Simulation summary

CrLaGe3 in No. 194, biaxially strained by -3% in the (0001) plane | PBEsol | lattice parameter a: 5.942 Å | unit-cell edge length c: 5.746 Å | volumetric mass density: 7.726 g cm⁻³ | mean nearest-neighbor separation: 2.546 Å | minimum distance from Cr to its nearest neighbors: 2.437 Å | d_max from Cr to its first coordination shell: 2.437 Å [observed: unstrained CrLaGe3 (P63/mmc): a = 6.198, c = 5.765 Å (polycrystal, 295 K, powder X-ray diffraction)]
CdPd2Gd2 in No. 127 | PBE+U | lattice parameter a: 7.813 Å | unit-cell edge length c: 3.778 Å
GeSSe, nanosheet, in-plane εxx = εyy = -1.5% | PW91 (remark: doubtful) | valence band maximum below the vacuum level: 5.90 eV
CuNiLi2O4 in No. 119 | PBEsol | cell volume per atom: 8.2 Å³/atom
MgHgSe2 in P3m1 | LDA | enthalpy of formation: -0.70 eV/atom
Pb3Si3N8 in No. 6 | WC | enthalpy of formation: -0.05 eV/atom
ZnCd7S4Te4 in No. 160 | Stillinger-Weber (force field) | compression modulus: 53 GPa
Al6SbAs5 in No. 156 | PET-OMat-S (machine-learned potential) (remark: without LO-TO splitting) | highest optical phonon frequency at Γ: 372 cm⁻¹